Within r2SCAN, MgS2Sn (space group No. 122) is found to have a volume of 27.4 A^3/atom.

BaGdS2 (space group R-3m) was studied in PBEsol, where its volume equals 25.5 A^3/atom.

When unstrained ScTe (P63/mmc) is measured, the volume is 24.71 Å³/atom (293 K, diffraction). Within optB88-vdW, ScTe (space group P63/mmc) (+1.5% biaxial strain in the (10-10) plane) is found to have a volume of 25.9 A^3/atom.

Ge2IrPtSi2 (space group No. 166) ((0001) in-plane biaxial strain of +2.4%) was studied in PBEsol, where its volume equals 16.8 A^3/atom.

As3B2In2Sb (space group No. 42) (external pressure of 0.5 GPa) was studied in r2SCAN, where its volume equals 21.5 A^3/atom.

MgMnSi (space group No. 129) was studied in r2SCAN, where its volume equals 15.8 A^3/atom.

In experiments on GeO2 (P42/mnm), the volume is 9.21 Å³/atom (diffraction). pyrite-type GeO2 was studied in vdW-DF3-opt1, where its volume equals 8.6 A^3/atom.

Within r2SCAN, Ba4Sn2Sb5 (space group P2/m) is found to have a volume of 36.3 A^3/atom.